First-principles data

pyrite-type nickel disulphide in No. 205
functional: PBEsol
average volume per atom: 14.0 Å^3/atom
experiment: volume 15.33 Å³/atom (diffraction)

ordered Mg₀.₆₂₅Cd₀.₃₇₅S in No. 81, ε_[100] = -0.5%, uniaxial
functional: SevenNet-0 (machine-learned potential)
average volume per atom: 24.2 Å^3/atom

lutetium orthoniobate in No. 115, 16 GPa
functional: PBEsol
average volume per atom: 10.3 Å^3/atom

HfSn₂SiO₈ in No. 65, (001)-plane biaxial strain: +1.5%
functional: PBEsol
electron effective mass: 0.29 m₀

MoReS₄, atomically thin sheet, ε_biax = -1.5% in plane
functional: PBEsol
average nearest-neighbor distance ⟨d_NN⟩: 2.374 Å
thickness between the outermost atoms: 3.340 Å
shortest S–neighbor distance in the first coordination shell: 2.361 Å
maximum first-shell bond length around sulfur: 2.430 Å

cubic perovskite lead metastannate
functional: r2SCAN
average volume per atom: 13.6 Å^3/atom
experiment: PbSnO3 (Fd-3m): volume 15.39 Å³/atom (diffraction)

In2Ga2AlN5 in I-4m2
functional: PET-OMAD-S (machine-learned potential)
heat of formation: -0.50 eV/atom

ordered In₀.₅Ga₀.₅Se₀.₂₅Te₀.₇₅ in No. 42
functional: r2SCAN
average volume per atom: 30.2 Å^3/atom

MnS in R-3m, +1.6% biaxial strain in the (0001) plane
functional: PBEsol
maximum atom-resolved spin moment: 4.068 μ_B
strain energy per atom: 3.259 meV per atom
average in-plane stress (tensile positive): 2.191 GPa
experiment: unstrained MnS (α, Fm-3m): ordered moment 5 μB (for Mn, 4.2 K)

CuScSSe in No. 25
functional: r2SCAN
average volume per atom: 22.5 Å^3/atom

Ca₂HfRuO₆ in No. 12
functional: HSEsol
magnetic moment per atom: 0.20 μB per atom

PtNiCu₂Al₄ in No. 25, [001]–[010] shear strain: +6.75%
functional: PET-OMat-S (machine-learned potential)
strain energy per atom: 5.110 meV per atom
stress in shear: 1.887 GPa